| compound | space group | system | functional | remark | result | observed |
|---|---|---|---|---|---|---|
| perovskite YTiO₃ | - | - | r2SCANh | - | magnetic moment 0.2 Bohr magnetons per atom | saturation moment per atom 0.16 μB (orthorhombic GdFeO3-type perovskite, single crystal, magnetometry) |
| Na5Al3F14 | P4/mnc | - | revPBE+D3 | - | length of lattice vector a 7.084 Å; c 10.540 Å | a = 7.02, c = 10.38 Å (K7_5) |
| C14 ScMn2 | P63/mmc | - | r2SCAN meta-GGA | in its own antiferromagnetic order | magnetic moment 0.0 Bohr magnetons per atom | - |
| Nb₂AlC MAX phase | - | - | SCAN | the same as without the splitting, since it is a metal in SCAN | highest zone-center phonon frequency with LO-TO splitting 638 cm^-1 | - |
| rutile chromium dioxide | #136 | - | r2SCANh | - | Cr spin magnetic moment ms 1.87 Bohr magnetons | - |
| Na6Si3OS8 | P21/c | on the r2SCAN structure | DD-RSH-CAM | - | calculated E_gap 5.9 eV | Na6Si3OS8 (monoclinic): band gap 3.57 eV |
| K2Sn2S5 | C2/c | on the r2SCAN+rVV10 structure | PBE0 | - | calculated E_gap 3.1 eV | band gap 2.36 eV (monoclinic) |
| zinc-blende ZnS | - | - | DFT (PBEsol) | - | K0 79 GPa | bulk modulus 77.1 GPa (sphalerite, 298 K, adiabatic, from single-crystal constants) |